First-principles data

Q: What does DFT (LDA) give for ordered PbSn0.5Ge0.5 (No. 115)?
A: The E_form is 0.24 eV per atom.

Q: What does DFT-PBE give for CuGaSn2O6 (No. 146) (remark: doubtful: it includes the strain energy of another functional's geometry)?
A: The E_form is -1.20 eV per atom.

Q: What does r²SCAN+D3(BJ) give for LaEuAl8 (No. 65) (remark: doubtful: it includes the strain energy of another functional's geometry)?
A: The E_form is -0.34 eV per atom.

Experiment gives LaPO4 (P21/c) a formation enthalpy of -1994 kJ/mol (powder, 298 K, oxide melt solution calorimetry).
Q: What does SevenNet-0 (machine-learned potential) give for lanthanum orthophosphate (LaPO4) (No. 63)?
A: The E_form is -2.74 eV per atom.

Task: estimate the DFT-PBEsol result for GaFe3O6 (No. 146).
Answer: E_form -1.45 eV per atom

Task: estimate the PET-MAD-S 1.6 (machine-learned potential) result for Zn6S5Se (No. 156).
Answer: E_form -0.99 eV per atom

Q: What does DFT-PBEsol give for BaCaZrTiO6 (No. 216)?
A: The E_form is -3.25 eV per atom.

Q: What does revPBE+D3(BJ) give for InAl2P2As (No. 156)?
A: The E_form is -0.33 eV per atom.

Task: estimate the DFT (LDA) result for Sn3S2Se (No. 164).
Answer: E_form -0.57 eV per atom

Q: What does DFT-PBEsol give for Fe2Co3Ni3 (No. 99) (remark: doubtful: it includes the strain energy of another functional's geometry)?
A: The E_form is -0.02 eV per atom.

Task: estimate the SCAN result for ordered Mo0.5W0.5S2 (No. 164) (remark: doubtful: it includes the strain energy of another functional's geometry).
Answer: E_form -0.90 eV per atom

Task: estimate the SCAN result for GaInAsBi (No. 156) (remark: doubtful: it includes the strain energy of another functional's geometry).
Answer: E_form -0.15 eV per atom

Q: What does SevenNet-0 (machine-learned potential) give for AgCuAl2 (Cm)?
A: The E_form is -0.12 eV per atom.

Q: What does DFT-PBEsol give for HfMoPt8 (No. 2)?
A: The E_form is -0.52 eV per atom.

Task: estimate the MACE-MPA-0 (machine-learned potential) result for Ga4Al2Sb2PN3 (No. 6).
Answer: E_form -0.27 eV per atom

Task: estimate the PBEsol+D3(BJ) result for ordered AlSe0.25S0.75 (No. 6) (remark: doubtful: it includes the strain energy of another functional's geometry).
Answer: E_form -0.76 eV per atom

Task: estimate the DFT-r2SCAN result for BiSb3Se2Te4 (No. 6) (remark: doubtful: it includes the strain energy of another functional's geometry).
Answer: E_form -0.18 eV per atom

Q: What does DFT (LDA) give for Sr2ZrNbO6 (No. 123) (remark: doubtful: it includes the strain energy of another functional's geometry)?
A: The E_form is -3.40 eV per atom.

Task: estimate the r²SCAN+rVV10 result for ordered Si0.5Sn0.5 (No. 44) (remark: doubtful: it includes the strain energy of another functional's geometry).
Answer: E_form 0.16 eV per atom

Q: What does PET-OMat-S+D3(BJ) (machine-learned potential) give for Cd4SnS6 (No. 9)?
A: The E_form is -0.59 eV per atom.

As measured, Bi2WO6 (Pca21) has a formation enthalpy of -1441 kJ/mol (oxide-melt solution calorimetry).
Q: What does DFT-PBE give for BWO (Bi2WO6) (No. 41) (remark: doubtful: it includes the strain energy of another functional's geometry)?
A: The E_form is -1.70 eV per atom.

Task: estimate the PBE+U result for Cr2VO5 (No. 63).
Answer: E_form -2.36 eV per atom

Q: What does TPSS give for EuGe2-type strontium digermanide (remark: doubtful: it includes the strain energy of another functional's geometry)?
A: The E_form is -0.55 eV per atom.

Q: What does PBE+U give for Mn5B3O9F (No. 8)?
A: The E_form is -2.47 eV per atom.